With DFT (r2SCAN), we obtain for a (101̄1)-oriented surface of AlB2-type zirconium diboride (8.6 Å film) a work function of 4.17 eV. In the lab, ZrB2 (P6/mmm) shows a work function of 3.67 eV (extrapolated to 0 K; increases linearly with temperature, thermionic emission). With DFT (PBEsol), we obtain for Ba substituting for Sr (15-fold site) in Sr3Cu4Al2 [C2/m] (1 in 9) a density of states within about 0.4 eV of the Fermi level of 0.519 states/eV per atom. Calculations on LaRh6In5 [Cmmm] with DFT (r2SCAN) yield a density of states within about 0.4 eV of the Fermi level of 0.372 states/eV per atom. With DFT (r2SCAN), we obtain for CsKI2O6 [Pm] a density of 4.543 g/cm³, a mean distance to the nearest neighbour of 2.065 Å, a lattice constant a of 4.548 Å, a lattice constant b of 6.454 Å, a lattice constant c of 6.500 Å and a β of the conventional cell of 91.73 °. With MACE-MPA-0+D3(BJ) (machine-learned potential), we obtain for the (010) surface of CuAlSeTe [Cc] (12.2 Å film) a surface energy of 0.55 J/m2. With DFT (PBEsol), we obtain for Cu₄MnSc₅ [P4/mmm] a volume of 16.3 Å³/atom. With DFT (r2SCAN), we obtain for neutral Ta on the vanadium site (Ta_{V}) in VTa₃N₄ [P6̄m2] (32-atom cell) a mean outward shift of the defect site's first shell of neighbours of 0.027 Å and a largest shift of a host atom of 0.047 Å. With DFT (LDA), we obtain for Se substituting for Al (SeAl) in scandium aluminate perovskite (1 in 8) a net spin moment of the cell of 0.999 μB and a largest spin moment on one atom of 0.346 μB. Calculations on InPt₂Hf₂Sb [I4̄2d] with DFT (r2SCAN) yield a bulk modulus of 150 GPa. With r2SCAN+SOC, we obtain for Ta2N [P-31m] (remark: doubtful: it includes the strain energy of another functional's geometry) an energy of formation of -1.03 eV/atom. In the lab, it shows a formation enthalpy of -270.7 kJ/mol (298.15 K, combustion bomb calorimetry). Calculations on a (101)-oriented surface of SnAu₂Sr₃ [P4/mmm] (10.8 Å film) with hybrid DFT (HSE06) yield a density of states within about 0.2 eV of the Fermi level of 0.412 states/eV per atom. With hybrid DFT (HSE06), we obtain for a (100)-oriented surface of In₂Hf₅ [C2/m] (18.9 Å film) a work function of 3.64 eV. Calculations on BaHfAu2Ga2 [P-6m2] with HISS+SOC yield a density of states within about 0.2 eV of the Fermi level of 0.367 states/eV per atom. Calculations on the (001) surface of Nb6Mo5Pt [Immm] (13.5 Å film) with hybrid DFT (HSE06) (remark: doubtful: it includes the strain energy of another functional's geometry) yield a surface energy of 3.22 J/m2. With DFT (r2SCAN), we obtain for a (100)-oriented surface of SnCuCa [P4/nmm] (4.4 Å film) a work function of 3.46 eV. With rev-vdW-DF2, we obtain for Al₃In₃As₂Sb₄ [Cm] (remark: doubtful: it includes the strain energy of another functional's geometry) an energy of formation of -0.13 eV/atom.